Simulation summary

## 4H-zinc(II) sulfide, +1.6% biaxial strain in the (0001) plane
PET-OMat-S+D3(BJ) (machine-learned potential) results
remark: without LO-TO splitting
highest zone-center phonon: 339 cm⁻¹
experiment: unstrained ZnS (F-43m): highest zone-centre phonon = 276.9 cm⁻¹ (inelastic neutron scattering at room temperature)

## Mn<sub>3</sub>Co<sub>4</sub> in R-3m
PET-OMat-S (machine-learned potential) results
remark: without LO-TO splitting
highest zone-center phonon: 304 cm⁻¹

## ZnSiS<sub>3</sub>, free-standing 2D crystal
MACE-MPA-0 (machine-learned potential) results
remark: without LO-TO splitting
highest zone-center phonon: 439 cm⁻¹

## TaW in Cmmm, -4.5% uniaxial strain along [010]
PBEsol results
remark: without LO-TO splitting
highest zone-center phonon: 199 cm⁻¹

## zinc-blende carborundum, +1% uniaxial strain along [001]
Tersoff (force field) results
remark: without LO-TO splitting
highest zone-center phonon: 990 cm⁻¹
experiment: unstrained SiC (3C (zinc blende), F-43m): highest zone-centre phonon = 797.5 cm⁻¹ (292 K, FTIR reflectance)

## hcp metallic silver, -3% biaxial strain in the (0001) plane, other dimensions held
EAM (force field) results
remark: without LO-TO splitting
highest zone-center phonon: 184 cm⁻¹

## Sn<sub>4</sub>Si<sub>3</sub>C in P3m1
PET-MAD-S 1.6 (machine-learned potential) results
remark: without LO-TO splitting
highest zone-center phonon: 583 cm⁻¹

## YTlO<sub>3</sub> in R32
r²SCAN+D3(BJ) results
remark: without LO-TO splitting
highest zone-center phonon: 564 cm⁻¹

## MoSTe in R3m, at 4 GPa
LDA results
remark: without LO-TO splitting
highest zone-center phonon: 433 cm⁻¹

## TiW in Pm-3m, +1.2% uniaxial strain along [111]
SevenNet-0 (machine-learned potential) results
remark: without LO-TO splitting
highest zone-center phonon: 164 cm⁻¹

## MnCu<sub>7</sub>Bi<sub>4</sub> in Amm2
SevenNet-l3i5 (machine-learned potential) results
remark: doubtful: it relaxed to a cell whose proportions differ from the given one's by over 8%; without LO-TO splitting
highest zone-center phonon: 199 cm⁻¹

## PtNiCu<sub>2</sub> in C2/m
EAM (force field) results
remark: without LO-TO splitting
highest zone-center phonon: 285 cm⁻¹

## CaPbTe<sub>2</sub> in P4/mmm, +1.6% biaxial strain in the (001) plane
PBE results
remark: without LO-TO splitting
highest zone-center phonon: 146 cm⁻¹

## ordered PbSe<sub>0.5</sub>Te<sub>0.5</sub> in R3m, on the lattice of Hg2SeTe
PBEsol results
remark: without LO-TO splitting
highest zone-center phonon: 141 cm⁻¹

## wurtzite mercury(II) telluride in P6<sub>3</sub>mc, -1.2% biaxial strain in the (11-20) plane
SevenNet-l3i5 (machine-learned potential) results
remark: without LO-TO splitting
highest zone-center phonon: 128 cm⁻¹
experiment: HgTe (zinc blende, F-43m): highest zone-centre phonon = 116 cm⁻¹ (film, 1.5 K, resonant Raman scattering)

## Fe4CoPtNi4 in Pm
MACE-MPA-0 (machine-learned potential) results
remark: without LO-TO splitting
highest zone-center phonon: 268 cm⁻¹